Task: estimate the OFR2 result for MgHg$_{3}$S$_{2}$Te$_{2}$ [R3m].
Answer: volume 30 Å³/atom

Task: estimate the HSE result for TiNb2MoN4 [P3m1].
Answer: volume 10 Å³/atom

Experiment gives unstrained Ir (Fm-3m) a volume of 14.15 Å³/atom (diffraction).
Task: estimate the PBEsol+SOC result for hexagonal close-packed iridium (under biaxial strain of +3.6% in the (11-20) plane).
Answer: volume 15 Å³/atom

Task: estimate the r²SCAN result for Hg2GeSiBi4 [I-4].
Answer: volume 35 Å³/atom